DFT results

Crystal & Space group & Case & measured & Method & Remark & Result \\
\hline
Ga$_{3}$P$_{2}$As & P6$_{3}$mc, #186 & - & - & HSE & - & computed largest gap near E$_{F}$ 1.790 eV; computed ε(lowest unoccupied) − ε(highest occupied) 1.790 eV \\
InGaSSe & C2/m, #12 & Pb$_\text{Ga}$, 1/6 substitution & - & HSE06+D3(BJ) & - & computed largest gap near E$_{F}$ 0.531 eV; computed ε(lowest unoccupied) − ε(highest occupied) 0.518 eV; net μ$_{spin}$ per cell 1 Bohr magnetons; largest local spin magnetic moment μ$_{spin}$ 0.191 Bohr magnetons \\
In4Ga4SeTe7 & Pm & neutral Se-on-Ga antisite (site 3 of 4), 32-atom cell & - & r²SCAN+D3(BJ) & - & computed largest gap near E$_{F}$ 0.205 eV; computed ε(lowest unoccupied) − ε(highest occupied) 0.000 eV \\
SbSeCl & R-3m & Sn substituting for Sb, 1 in 8 & - & HISS & doubtful: the moment doesn't fit the electron count, so bands are partly filled on this k-mesh & computed largest gap near E$_{F}$ 0.502 eV; computed ε(lowest unoccupied) − ε(highest occupied) 0.000 eV; net μ$_{spin}$ per cell 0.500 Bohr magnetons; largest local spin magnetic moment μ$_{spin}$ 0.126 Bohr magnetons \\
c-BP & - & - & band gap 2.1 eV (indirect) & HSE & - & computed largest gap near E$_{F}$ 1.975 eV; computed ε(lowest unoccupied) − ε(highest occupied) 1.975 eV \\
Ga$_{2}$PSb & P1, #1 & - & - & HSE & - & computed largest gap near E$_{F}$ 0.830 eV; computed ε(lowest unoccupied) − ε(highest occupied) 0.830 eV \\
Rb$_{3}$KCu$_{2}$P$_{2}$ & Pm, #6 & - & - & BEEF-vdW & - & computed largest gap near E$_{F}$ 1.248 eV; computed ε(lowest unoccupied) − ε(highest occupied) 1.248 eV \\
In$_{2}$GaAl$_{3}$N$_{6}$ & Pm, #6 & Si$_\text{N}$ (site 2 of 6), 4.17% Si-doped & - & revPBE0 & - & computed largest gap near E$_{F}$ 1.758 eV; computed ε(lowest unoccupied) − ε(highest occupied) 1.758 eV; net μ$_{spin}$ per cell 1 Bohr magnetons; largest local spin magnetic moment μ$_{spin}$ 0.224 Bohr magnetons \\
AsP & - & sheet & - & HSEsol & - & computed largest gap near E$_{F}$ 2.451 eV; computed ε(lowest unoccupied) − ε(highest occupied) 2.451 eV \\
Ga$_{4}$N$_{3}$P & I$\bar{4}$2m, #121 & - & - & DD-RSH-CAM & - & computed largest gap near E$_{F}$ 1.756 eV; computed ε(lowest unoccupied) − ε(highest occupied) 1.756 eV \\
MgHg$_{3}$Zn$_{2}$S$_{6}$ & Cm, #8 & Se$_\text{S}$ (next to 2 Hg and 2 Zn), 1/18 substitution & - & GGA-PBEsol & - & computed largest gap near E$_{F}$ 0.638 eV; computed ε(lowest unoccupied) − ε(highest occupied) 0.638 eV \\
MgZn$_{3}$O$_{4}$ & Pmc2$_{1}$, #26 & S$_\text{O}$ (site 3 of 4), 1/16 substitution & Mg0.25Zn0.75O (alloy, wurtzite, P63mc): band gap 3.8 eV (film, 300 K, optical absorption) & LDA & - & computed largest gap near E$_{F}$ 0.836 eV; computed ε(lowest unoccupied) − ε(highest occupied) 0.836 eV \\